DFT results

Formula, Space group, Case, observed, Theory, Remark, Total magnetic moment per atom [μB/atom]
Fe3TlTe3, P63/m, +2.4% uniaxial strain along [0001], -, DFT-PBEsol, -, 0.90
Lu-Eu-Ga compound LuEuGa2, Pbcm, -, -, PBE+U, -, 1.79
Fe-Pt-Ni compound Fe2PtNi9, Cmmm, -, -, DFT-PBEsol, -, 0.94
Heusler Ni2MnSn, Fm-3m, -0.75% biaxial strain in the (111) plane, "unstrained Ni2MnSn (L21, Fm-3m): saturation moment per atom = 1.05 μB (spontaneous magnetisation at 4.2 or 5 K)", DFT-PBEsol, -, 0.99
VTaO4 (vanadium tantalum oxide), Cmmm, at a pressure of 10 GPa, -, DFT-PBEsol, -, 0.32
Fe2I2O5Sr3, I4/mmm, -, -, PBE+D3(BJ), -, 0.65
Mg-Nd compound MgNd, P4/mmm, ε_biax = -2% in the (001) plane, -, DFT (r2SCAN), -, 0.00
Fe-Co-Pt-Ni compound FeCoPtNi, Pmmm, "+1.6% biaxial strain parallel to (001), zero out-of-plane strain", "unstrained Fe0.25Co0.25Ni0.25Pt0.25 (alloy, Fm-3m): saturation moment per atom = 1.464 μB (magnetization isotherm at 50 K)", DFT-PBE, -, 1.41
EuMnO2, R-3m, -, -, DFT-PBE, not the ground state, 2.87
L12 MnPt3, Pm-3m, at 3 GPa, "MnPt3 (Cu3Au type, Pm-3m) at ambient pressure: saturation moment per atom = 1.03 μB (77 K)", DFT (LDA), -, 1.03
ordered NaMnP0.25As0.75, Pmm2, -, -, DFT (LDA), -, 0.51
ordered MnGa0.5Al0.5Sn, P4mm, -, -, DFT (LDA), doubtful: the result may owe much to the strain of another method's geometry, 0.74
FeNbS4 (iron niobium sulfide), P-6m2, -, -, hybrid DFT (HSE06), -, 0.48
BaMnO3 (barium manganese oxide), Pm-3m, -, -, RPBE, -, 0.00
NaV2TiF11 (sodium vanadium titanium fluoride), C2/m, -, -, DFT (r2SCAN), -, 0.00
NiCoIn, P63/mmc, -, -, SCAN, -, 0.58
Ba-Ca-Mg-Ni compound Ba4Ca3Mg13Ni4, P4/m, -, -, DFT-PBE, -, 0.00
GePt4V, P-6m2, -, -, DFT-PBEsol, -, 0.22
O2RuS2Sr2, I4/mmm, -, -, DFT-PBEsol, -, 0.25
ordered W0.5Mo0.5IrCo2, Amm2, -, -, DFT (r2SCAN), -, 0.42
ScBiMn2O6 (scandium bismuth manganese oxide), R3, -, -, DFT-PBEsol, -, 0.20
La2FeCoO6 (lanthanum iron cobalt oxide), P-1, +4.5% [100] uniaxial strain, -, PBE+U, -, 0.70
FeOsBi2I2 (iron osmium bismuth iodide), P2/m, ε_biax = +3% in the (100) plane, -, DFT-PBEsol, doubtful, 0.20
Fe5Co4Pt, P4/mmm, -, -, optB88-vdW, -, 2.07
Ag-Co compound AgCo, P-6m2, cell parameters taken from RhCo, -, DFT-PBE, -, 0.81
Pb2NbTiO6 (lead niobium titanium oxide), P4/mmm, +3% [110] uniaxial strain, -, DFT (r2SCAN), -, 0.07
Co-Au-Sn compound Co3Au3Sn2, Amm2, "uniaxially strained by -3% along [100], zero transverse strain", -, DFT-PBEsol, -, 0.49
Rb5Fe2NiO6 (rubidium iron nickel oxide), I-42d, -, -, DFT (r2SCAN), -, 0.36
Ba-Nb-Mn-Bi compound BaNbMnBi2, I-4m2, -, -, DFT-PBEsol, -, 0.39
NiPS3, C2/m, -, -, PBEsol+U, -, 0.00
hcp Ni, -, -, "Ni (Fm-3m): saturation moment per atom = 0.6158 μB (0 K, saturation magnetisation)", rSCAN, -, 0.67
Co-Pd compound Co3Pd, Imm2, -3% [100] uniaxial strain, -, DFT (LDA), -, 1.35